Computed values

Calculations on potassium palladium selenide (K₂Pd₃Se₄) (space group Fmmm) (spin polarisation off) with r2SCAN+rVV10 yield a calculated band-gap energy of 0.73 eV. With DFT-r2SCAN, we obtain for MnFeBe₄ intermetallic (space group F-43m) a volumetric mass density of 4.66 g/cm^3, an energy above the lowest-energy combination of other phases of 21 meV per atom, a crystal binding energy relative to isolated atoms of 4.06 eV per atom and a N(EF) of 0.33 per eV per atom. With r2SCAN+U, we obtain for lutetium cobalt oxide (LuCoO₃) (space group P-3m1) a volume per atom of 11.8 Å³ per atom. Measurements on LuCoO3 (Pnma) find a volume of 10.01 Å³/atom (diffraction). Calculations on holmium cobalt boride (HoCo₂B₂) (space group I4/mmm) with DFT-PBE yield a volume per atom of 11.7 Å³ per atom. Calculations on cerium molybdenum carbide (Ce₂Mo₂C₃) (space group C2/m) with DFT-r2SCAN yield a total magnetic moment per atom of 0.00 μB per atom. With DFT-HSE06, we obtain for rubidium strontium aluminum fluoride (RbSrAlF₆) (space group P3m1) a calculated band-gap energy of 8.90 eV. Calculations on dilithium metasilicate (Li₂SiO₃) (space group C2/m) (start: r²SCAN) with GW (G0W0 from r2SCAN) yield a calculated band-gap energy of 10.54 eV. With DFT-r2SCAN, we obtain for SrFe₂OSe₂ (space group Pmmn) a formation energy per atom of -1.38 eV per atom.